{"compound": "URbO3Cl", "space_group": "C2/m", "experimental value": "URbO3Cl (P21/m): volume = 20.88 Å³/atom (296 K, diffraction)", "method": "r²SCAN", "volume [Å³/atom]": 22.1}
{"compound": "hexagonal lanthanum oxysulphide", "space_group": "P-3m1", "method": "HSE", "theoretical band gap [eV]": 4.10}